VNbN2 (P-6m2), (11-20) surface, 7.1 Å film; PBEsol; work function 4.02 eV
wurtzite gallium(III) arsenide(10-10) surface (P63mc, #186), film thickness 10.3 Å; r2SCAN; theoretical band gap 1.35 eV; vs experiment: bulk GaAs (zincblende, F-43m): band gap 1.42 eV (300 K, spectroscopic ellipsometry)
beta-thorium(IV) chloride, neutral V(Cl) center, periodic cell with 30 atoms; r2SCAN; net spin moment of the cell 1 μB; largest spin moment on one atom 0.249 μB
monoclinic AgAu4In5 (Pm, #6); r2SCAN; volume 21.8 Å³/atom
TaWMo2P4 (Amm2); r2SCAN; lattice constant a 3.253 Å; lattice constant b 6.438 Å; lattice constant c 11.29 Å
O2-type LCO(11-20) surface, film thickness 5.6 Å; PBE+U; ionization energy 4.94 eV
monoclinic ordered In0.5Ga0.5Sb (Cm, #8); MACE-MPA-0 (machine-learned potential); bulk modulus 40 GPa
WMoSeTe3 (P21/m), sheet, 1 layer; rev-vdW-DF2; formation energy -0.18 eV/atom
Bi2Sb2SeSTe4, 2D sheet; HSEsol; theoretical band gap 1.14 eV
trigonal zirconium molybdate (P-3m1, #164), 2D sheet, 2-layer; LDA; ionization energy 9.11 eV
monoclinic VWSi4(110) surface (C2/m, #12), film thickness 11.7 Å; r2SCAN; density of states within about 0.2 eV of the Fermi level 0.450 states/eV per atom
hexagonal Ba6N2SbBi (P-6m2, #187); PBE; lattice constant a 7.669 Å; lattice constant c 6.717 Å